PET-MAD-S 1.6 (machine-learned potential) run on NiCu3Al4 in Pmmm, neutral Cu vacancy (8-fold site), 32-atom cell, from the pure elements finished: defect formation energy = 0.1 eV
DFT (PBEsol) run on Ni in R-3m, point defect H_i⁰, (111)-oriented, in-plane biaxial strain of +1.6%, supercell size 27 atoms finished: average DOS within approximately ±0.4 eV of the Fermi level = 1.535 states/eV per atom, spin polarization ratio near the Fermi energy = -68.44 %, total magnetization of the cell = 17.09 Bohr magnetons, maximum atom-resolved spin moment = 0.664 Bohr magnetons
r2SCAN meta-GGA run on MnBi(10-10) surface in P63/mmc, 11.0 Å thick finished: average DOS within approximately ±0.2 eV of the Fermi level = 0.393 states/eV per atom, maximum atom-resolved spin moment = 3.899 Bohr magnetons
DFT (PBEsol) run on NiPd3 in Pm-3m finished: Debye temperature from elastic constants = 342.8 K
BLYP run on rock-salt TiN in Fm-3m, (110) surface, 9.0 Å film finished: E_vac − EF = 2.9 eV [lab value: TiN (Fm-3m): work function = 4.5 eV (approximate value)]
PET-OMat-S (machine-learned potential) run on AlGa3N4, 2D sheet finished: largest normal-mode wavenumber at the simulation cell's Brillouin-zone center = 833.9 1/cm
DFT-LDA run on Ge4SSe3 in Pm, point defect In_Ge (site 3 of 4), 1/16 substitution finished: calculated largest energy gap near the Fermi level = 0.552 eV, calculated E_LUMO − E_HOMO = 0.000 eV [lab value: GeS0.25Se0.75 (alloy, Pnma): band gap = 1.27 eV (nanostructure, diffuse reflectance)]
DFT (PBE) run on zincblende InP, point defect F_i⁰, supercell size: 32 atoms finished: max. displacement of host atoms = 0.133 Å
DFT-LDA run on GeSi3 in Cm, P substituting for Si (site 4 of 6), 8.33% P finished: calculated E_LUMO − E_HOMO = 0.000 eV
DFT (PBE) run on K5Sr2P3 in I4/mmm finished: Debye temperature from elastic constants = 232.0 K
DFT (PBE) run on SnSi7 in P3m1, neutral Si vacancy (site 1 of 7), 32-atom cell finished: average DOS within approximately ±0.4 eV of the Fermi level = 0.159 states/eV per atom
PBE+D3(BJ) run on Hf3Zr2S10 in C2/m (remark: doubtful) finished: average electron effective mass = 0.58 m_0
PBE+D3(BJ) run on NiSe in P4/nmm, 2D sheet, 1L nanosheet (remark: doubtful) finished: average DOS within approximately ±0.2 eV of the Fermi level = 1.415 states/eV per atom
optB88-vdW run on Al4B4N7As in Pm finished: average DOS within approximately ±0.4 eV of the Fermi level = 0.056 states/eV per atom
DFT (PBEsol) run on PdTe2 in Pa-3 finished: cell length a = 6.564 Å
HSE06 hybrid DFT run on BiSbI5Br, 2D sheet (remark: doubtful) finished: ionization potential = 6.9 eV